rVV10 gives Ga2AlN3 [P3m1] (+1% biaxial strain in the (0001) plane) a calculated lowest direct band-gap energy E_dir of 2.344 eV. In experiments on Ga2AlN3 (alloy, P63mc), the band gap is 4.09 eV (film, photoluminescence peak).
WC gives Ti6HfAl [P-6m2] (remark: doubtful: it includes the strain energy of another functional's geometry) a ΔE_f of -0.1 eV/atom.